First-principles data

| Crystal | Symmetry | System | Functional | Remark | Result | measured |
|---|---|---|---|---|---|---|
| Cd5Se3Te2 | I-4m2 | neutral missing cadmium atom (V(Cd)) (site 2 of 3), vs. pure elements, 30 atoms/cell | DFT-LDA | doubtful: it includes the strain energy of another functional's geometry | energy of formation 3.30 eV | - |
| Mg2ZnCdS3Se | Amm2 | - | DFT (PBEsol) | - | ΔHf -0.99 eV per atom | - |
| Ba3Ti2MnO9 | P-3m1 | neutral interstitial lithium (Li(i)), periodic cell with 45 atoms | DD-RSH-CAM | doubtful | computed max. energy gap near EF 3.518 eV | - |
| Ti3In | P4/mmm | - | r2SCAN meta-GGA | - | DOS within ~0.4 eV of EF 1.290 states/eV per atom | - |
| FePt2Ni6 | C2/m | - | DFT (PBEsol) | without LO-TO splitting | highest phonon wavenumber at q = 0 (without LO–TO splitting) 266 cm-1 | - |
| Ag7Cu | Cmmm | (100) facet, 11.7 Å thin film | r2SCAN meta-GGA | - | DOS within ~0.2 eV of EF 0.250 states/eV per atom | - |
| RuPt | R-3m | (11-20) facet, 6.8 Å thin film | MS-PBEl | - | DOS within ~0.2 eV of EF 1.601 states/eV per atom | - |
| α-NiMoO4 | - | substitutional chromium on the nickel site (Cr(Ni)) (site 2 of 2), 1/4 substitution | HSE03 | - | computed max. energy gap near EF 2.807 eV; computed gap between the highest occupied and lowest unoccupied levels 0.000 eV; total spin moment ms of the cell 8 μB; largest on-site spin moment 2.468 μB | undoped NiMoO4 (monoclinic alpha-NiMoO4, C2/m): band gap = 2.35 eV (powder, UV-Vis absorption) |
| CsBH4 | F-43m | (001) surface, 7.2 Å film | HISS | - | computed Eg 7.20 eV | - |
| Ni4AgAl5 | P4/mmm | - | MACE-MPA-0 (machine-learned potential) | - | elastic tensor component C44 61.20 GPa; Hill-averaged Poisson ratio 0.329; isotropic aggregate VP 5.834 km s⁻¹; transverse wave speed cT in a polycrystalline solid 2.944 km s⁻¹; Debye temperature ΘD from the average sound velocity 419.2 K | - |
| Ta3Nb2Te4 | Cm | - | DFT (PBEsol) | - | DOS within ~0.4 eV of EF 0.603 states/eV per atom; GH 43.65 GPa; VRH-averaged elastic modulus E 114.7 GPa; highest Γ-point phonon frequency of the simulation cell 229.9 cm-1; Hill-averaged Poisson ratio 0.314; isotropic aggregate VP 3.858 km s⁻¹ | - |
| SiS2 | - | (010)-oriented slab, ca. 12 Å thick, outermost sulfur exchanged for tellurium | HISS | - | valence band maximum below the vacuum level 6.63 eV | - |